{"compound": "Zn₂NiSc₃(010) slab", "space_group": "Cmmm", "system": "thickness t = 6.9 Å", "method": "optB88-vdW", "surface energy [J/m2]": 1.7}
{"compound": "ZnRhRuTi(110) slab", "space_group": "F-43m", "system": "thickness t = 10.6 Å", "method": "DFT-HSE06", "remark": "doubtful: it includes the strain energy of another functional's geometry", "surface energy [J/m2]": 2.1}
{"compound": "scheelite-type scandium orthovanadate", "space_group": "I4₁/a", "method": "HISS", "calculated widest gap near the Fermi level [eV]": 4.943, "calculated gap between filled and empty levels [eV]": 4.943, "experiment": "ScVO4 (I41/amd): optical gap = 3.49 eV (77 K, lowest band of the luminescence excitation spectrum)"}
{"compound": "MgAl2Se4", "space_group": "I-4", "system": "neutral Al vacancy (site 1 of 2), 35-atom cell", "method": "r²SCAN+rVV10", "net spin moment of the cell [μB]": 1, "largest spin moment on one atom [μB]": 0.268}
{"compound": "ZnV₄GeC₂(11-20) slab", "space_group": "P-6m2", "system": "thickness t = 7.3 Å", "method": "r²SCAN+rVV10", "calculated band gap [eV]": 0.0}
{"compound": "NaGaAs", "space_group": "C2/m", "system": "(001) surface, 14.2 Å film", "method": "DFT-PBEsol", "electron affinity [eV]": 2.6}
{"compound": "InBa₂Te₄", "space_group": "P2₁/m", "method": "PET-OMat-S (machine-learned potential)", "formation energy [eV/atom]": -1.1}
{"compound": "OsSi2", "space_group": "Cmce", "system": "Mn substituting for Os (site 2 of 2), 1 in 8", "method": "DFT-r2SCAN", "lattice constant a [Å]": 10.13, "lattice constant b [Å]": 8.088, "lattice constant c [Å]": 8.196, "mean distance from the doped site to its 8 nearest neighbours [Å]": 2.447, "change in volume per atom [%]": -0.930}
{"compound": "CdBa₂Sb₂(100) slab", "space_group": "Cmc2₁", "system": "thickness t = 7.3 Å", "method": "DFT-HSE06", "ionization potential [eV]": 3.8}
{"compound": "MoGe₂O₆(001) slab", "space_group": "C2/c", "system": "thickness t = 10.6 Å", "method": "DFT-r2SCAN", "electron affinity [eV]": 5.0}
{"compound": "B2 CuPd", "space_group": "Pm-3m", "system": "Ir incorporated on the Cu sublattice, 1/16 substitution", "method": "SG4", "density of states within about 0.4 eV of the Fermi level [states/eV per atom]": 0.930}
{"compound": "LiNa₄I₅(100) slab", "space_group": "Immm", "system": "thickness t = 8.9 Å", "method": "WC", "electron affinity [eV]": 2.0}
{"compound": "B2 RuV", "system": "Hf incorporated on the vanadium sublattice, 1/16 substitution", "method": "DFT-r2SCAN", "lattice constant a [Å]": 3.003, "mean distance from the doped site to its 8 nearest neighbours [Å]": 2.688, "change in volume per atom [%]": 1.730}
{"compound": "LaNiBN", "space_group": "P4/nmm", "system": "(100) surface, 3.7 Å film", "method": "WC", "calculated band gap [eV]": 0.0, "experiment": "bulk LaNiBN (P4/nmm): band gap = 0 eV (a metal, no gap)"}
{"compound": "AlAuS₂", "space_group": "P2/c", "system": "neutral Al monovacancy, vs. pure elements, 32 atoms/cell", "method": "DFT-PBEsol", "remark": "doubtful", "formation energy [eV]": 5.2}
{"compound": "NiRh₂Cs₂S₄", "system": "thin (110)-oriented layer, thickness: approx. 8 Å, indexing: ordered cell, substitution: Se for outermost S", "method": "DFT-r2SCAN", "remark": "doubtful", "work function [eV]": 3.7}
{"compound": "CuMgBa(100) slab", "space_group": "P4/nmm", "system": "thickness t = 4.3 Å", "method": "DFT-r2SCAN", "density of states within about 0.2 eV of the Fermi level [states/eV per atom]": 0.871}
{"compound": "Mg2GeSiN4", "space_group": "Pmn21", "system": "(110) surface, 8.4 Å film", "method": "DFT-HSE06", "surface energy [J/m2]": 1.7}
{"compound": "W₆PCl₁₇", "space_group": "Imm2", "system": "neutral Cl monovacancy (site 3 of 8), 24-atom simulation cell", "method": "DFT-r2SCAN", "net spin moment of the cell [μB]": 1, "largest spin moment on one atom [μB]": 0.270}
{"compound": "Ru₂Ca₂O₇", "space_group": "Imma", "system": "Ir incorporated on the Ru sublattice (site 1 of 2), 1/8 substitution", "method": "DFT-PBEsol", "lattice constant a [Å]": 7.111, "lattice constant b [Å]": 10.04, "lattice constant c [Å]": 7.360, "mean distance from the doped site to its 6 nearest neighbours [Å]": 1.939, "change in volume per atom [%]": 0.284}
{"compound": "La2CuO4", "space_group": "Cmce", "system": "In substituting for Cu, 1 in 4", "method": "DFT-HSE06", "density of states within about 0.4 eV of the Fermi level [states/eV per atom]": 0.060}
{"compound": "Al₅Ga₂Sb₇", "space_group": "R3m", "system": "neutral Ga monovacancy (site 2 of 2), 42-atom simulation cell", "method": "DFT-r2SCAN", "calculated gap between filled and empty levels [eV]": 0.000}
{"compound": "AlMgAu₄Pd₆", "space_group": "Amm2", "method": "PET-OMat-S (machine-learned potential)", "formation energy [eV/atom]": -0.4}
{"compound": "InZnCa", "space_group": "P31m", "system": "Ag incorporated on the Zn sublattice, 1/9 substitution", "method": "DFT-PBEsol", "density of states within about 0.4 eV of the Fermi level [states/eV per atom]": 0.594}